ZnCd2STe2 [Imm2, orthorhombic], (001) in-plane biaxial strain of +1% by PET-OMat-S+D3(BJ) (machine-learned potential) => volume 29.2 Å³ per atom
CoMg2O3 [Immm, orthorhombic] by PBE+U => volume 9.6 Å³ per atom
SnSi2O6 [C2], -0.75% biaxial strain in the (001) plane by rigid-ion Morse (force field) => volume 14.6 Å³ per atom
Zn4CdO5 [R3m, rhombohedral] by PBE => volume 13.2 Å³ per atom
Co3PtGe2Si2 [Pm, monoclinic], at p = 12 GPa by LDA => volume 12.1 Å³ per atom
Zn2SeTe [R3m] by Stillinger-Weber (force field) => volume 25.6 Å³ per atom
PtCo2Si6 [Immm] by SevenNet-l3i5 (machine-learned potential) => volume 13.7 Å³ per atom
Mg3CdSe4 [P-43m] by revPBE+D3(BJ) => volume 26.4 Å³ per atom
HfTi [R-3m, rhombohedral] by PBEsol => volume 19.3 Å³ per atom
RuCu2Al [P4/mmm] by MACE-MPA-0 (machine-learned potential) => volume 12.9 Å³ per atom
GaAlO3 [R3m] by LDA => volume 9.3 Å³ per atom
VHfO4 [Cmmm, orthorhombic], at p = 8 GPa by PET-OMat-S (machine-learned potential) => volume 11.1 Å³ per atom
barium metasilicate [Amm2, orthorhombic], (001) in-plane biaxial strain of +2% by MACE-MPA-0 (machine-learned potential) => volume 14.4 Å³ per atom
V2S5 [I4/mmm], at 1.5 GPa by PBE => volume 28.4 Å³ per atom
Sr2PdO3 [Immm] by PET-OMat-S (machine-learned potential) => volume 15.5 Å³ per atom; vs expt.: volume 15.10 Å³/atom (diffraction)
Zr2GeSiS2 [P-4m2, tetragonal] by LAK => volume 18.0 Å³ per atom
TaNb5Mo6Al4 [C2], -1.2% biaxial strain in the (001) plane by SevenNet-l3i5 (machine-learned potential) => volume 16.2 Å³ per atom
boron nitride [P-6m2, hexagonal] by r²SCAN+rVV10 => volume 8.7 Å³ per atom; vs expt.: BN (F-43m): volume 5.91 Å³/atom (diffraction)
ScGe2TaO6 [Fm-3m, cubic] by LDA => volume 12.4 Å³ per atom
Al5GaP3As3 [Cm, monoclinic] by PET-OMat-S (machine-learned potential) => volume 22.2 Å³ per atom
Ta2LaNaO6 [P4/mmm, tetragonal] by SevenNet-l3i5 (machine-learned potential) => volume 13.2 Å³ per atom
AlGe2TaO6 [Fm-3m, cubic], at p = 2.5 GPa by LDA => volume 10.9 Å³ per atom
RuBiO3 [R3m, rhombohedral] by MACE-MPA-0 (machine-learned potential) => volume 13.5 Å³ per atom
rock-salt ScP [Fm-3m] by SevenNet-l3i5 (machine-learned potential) => volume 18.8 Å³ per atom; vs expt.: volume 18.74 Å³/atom (diffraction)
Fe7O8 [R-3m, rhombohedral] by PET-OMat-S (machine-learned potential) (remark: doubtful) => volume 10.9 Å³ per atom
In3Ag5Cu2 [Pm, monoclinic], at p = 6 GPa by PET-MAD-S 1.6 (machine-learned potential) => volume 17.2 Å³ per atom
MoRe3S4Te4 [R3m] by PBEsol => volume 21.1 Å³ per atom
AlCeGe [I4_1md, tetragonal] by PBEsol => volume 21.6 Å³ per atom
YCd4BiO4 [P4/mmm] by PBE => volume 19.0 Å³ per atom
MnFe [Pm-3m], +1.5% uniaxial strain along [111] by MACE-MPA-0 (machine-learned potential) => volume 11.3 Å³ per atom
GeSb2Se2Te2 [R3m, rhombohedral] by PET-MAD-S 1.6 (machine-learned potential) => volume 27.2 Å³ per atom
zinc-blende gallium(III) nitride [F-43m, cubic] by GFN1-xTB (tight binding) => volume 12.9 Å³ per atom; vs expt.: GaN (P63mc): volume 11.52 Å³/atom (diffraction)